compound	symmetry	system	theory	remark	result	observed
hexagonal MoSeTe	P63mc, hexagonal	-	rSCAN	doubtful: it includes the strain energy of another functional's geometry	ΔEf -0.50 eV/atom	-
orthorhombic WVO4 (tungsten vanadium oxide)	Cmmm, orthorhombic	-	MACE-MPA-0 (machine-learned potential)	doubtful: it relaxed to a cell whose proportions differ from the given one's by over 8%	Hill shear modulus 75.18 GPa; polycrystalline Young's modulus (Hill) 198.8 GPa	-
orthorhombic Co-Cu compound CoCu3	Cmcm, orthorhombic	-	MEAM (force field)	-	cell volume per atom 11.8 Å3/atom	-
rock-salt RbF	Fm-3m, cubic	-	DFT-PBEsol	-	static εr 7.0	static permittivity 6.5 (NaCl structure, 300 K, 500 Hz to 20 MHz)
Fe3NiS4 (iron nickel sulfide)	-	2D slab	DFT-r2SCAN	doubtful	electronic density of states near the Fermi level (within about 0.4 eV) 0.602 states/eV per atom	-
Cd3SeTe2	Imm2	(010) surface, 13.8 Å film	PET-MAD-S 1.6 (machine-learned potential)	-	E_surf 0.27 J/m2	-
cubic Ir-Co-Al compound IrCoAl2	Fm-3m, cubic	(110) surface plane, film thickness 12.4 Å	DFT-r2SCAN	-	electronic density of states near the Fermi level (within about 0.2 eV) 0.374 states/eV per atom	-
SnCSi6	Pm	-	DFT-PBE	-	electronic density of states near the Fermi level (within about 0.4 eV) 0.164 states/eV per atom	-
EuCd2As2	P-3m1	(0001) surface, 14.5 Å film	DFT-PBE	-	largest local magnetic moment (spin contribution) 6.603 μ_B	-
monoclinic InGa3N4 (indium gallium nitride)	Cm, monoclinic	(010) surface plane, film thickness 4.9 Å	optB86b-vdW	-	theoretical smallest direct gap 0.845 eV	InGa3N4 (alloy, P63mc): band gap 2.55 eV (film, 105 nm, 295 K, optical transmission)
inverse trirutile Fe2TeO6	-	-	revPBE	-	net spin moment 0.29 μ_B/atom	-
orthorhombic W2MoSi6 (tungsten molybdenum silicide)	Fmmm, orthorhombic	(010) surface plane, film thickness 11.8 Å	DFT-PBE	-	electronic density of states near the Fermi level (within about 0.2 eV) 0.468 states/eV per atom	-
triclinic Mg-Al compound MgAl4	P-1, triclinic	(010) surface plane, film thickness 18.8 Å	DFT (LDA)	-	electronic density of states near the Fermi level (within about 0.2 eV) 0.404 states/eV per atom	-
monoclinic Pb5S4Se	C2/m, monoclinic	neutral point defect V_S (site 2 of 2), 30-atom host supercell, chemical potentials taken from the elemental phases	DFT-r2SCAN	doubtful: it includes the strain energy of another functional's geometry	defect formation energy 2.26 eV	-
hexagonal Sr-Pd-Pt compound SrPdPt4	P-6m2, hexagonal	-	MACE-MPA-0 (machine-learned potential)	-	Hill shear modulus 58.82 GPa; polycrystalline Young's modulus (Hill) 155.9 GPa; highest phonon frequency at q = 0 for the cell used in the calculation 188.7 cm^-1; SrPt5–SrPd5 mixing energy (P6/mmm endmembers as reference) -14.92 meV atom⁻¹; Poisson's ratio νH in the Hill approximation 0.325; speed of sound (longitudinal, polycrystalline) 4.005 km/s	-
monoclinic HfSiO4	P2, monoclinic	-	SevenNet-0 (machine-learned potential)	-	ΔEf -3.08 eV/atom	HfSiO4 (I41/amd): formation enthalpy -2050 kJ/mol (powder, 298 K, drop solution calorimetry)
cubic Pd-Au compound PdAu	Pm-3m, cubic	-	WC	doubtful: it includes the strain energy of another functional's geometry	mixing energy relative to Au and Pd in the Im-3m structure -100.8 meV atom⁻¹	-
Hf2TiSnS8	Cm	sheet, 1 layer	PBE+D3(BJ)	-	theoretical electronic band gap 0.66 eV	-
orthorhombic Ti2SeS	Imm2, orthorhombic	(100) surface plane, film thickness 6.7 Å	DFT-PBE	-	EA 3.81 eV	-
Mg-Rh compound MgRh	-	slab cut parallel to the (110) plane, t ≈ 11 Å, outermost Rh atoms replaced with Ni	DFT-PBE	doubtful	electronic density of states near the Fermi level (within about 0.2 eV) 0.575 states/eV per atom	-
monoclinic Si5C4Ge	Cm, monoclinic	neutral point defect Ge_i, 30-atom host supercell	DFT-PBEsol	doubtful: the average over energy may be far from the value at the Fermi level itself, and can even change the other way	electronic density of states near the Fermi level (within about 0.4 eV) 0.104 states/eV per atom	-
orthorhombic CdZn3Se3Te	Pmm2, orthorhombic	-	DFT-PBE	-	lattice parameter a 4.211 angstrom; lattice parameter b 4.212 angstrom; unit-cell parameter c 11.96 angstrom; crystal density 5.266 g/cc; nearest-neighbor distance averaged over all atoms 2.548 angstrom; mean interatomic distance between selenium and its 4 nearest neighbouring atoms 2.566 angstrom	-
tetragonal BaTi2As2O	P4/mmm, tetragonal	-	DFT-PBE	-	electronic density of states near the Fermi level (within about 0.4 eV) 0.589 states/eV per atom	-
orthorhombic MgZnSiO4	Imma, orthorhombic	-	DFT (LDA)	-	theoretical electronic band gap 3.09 eV	-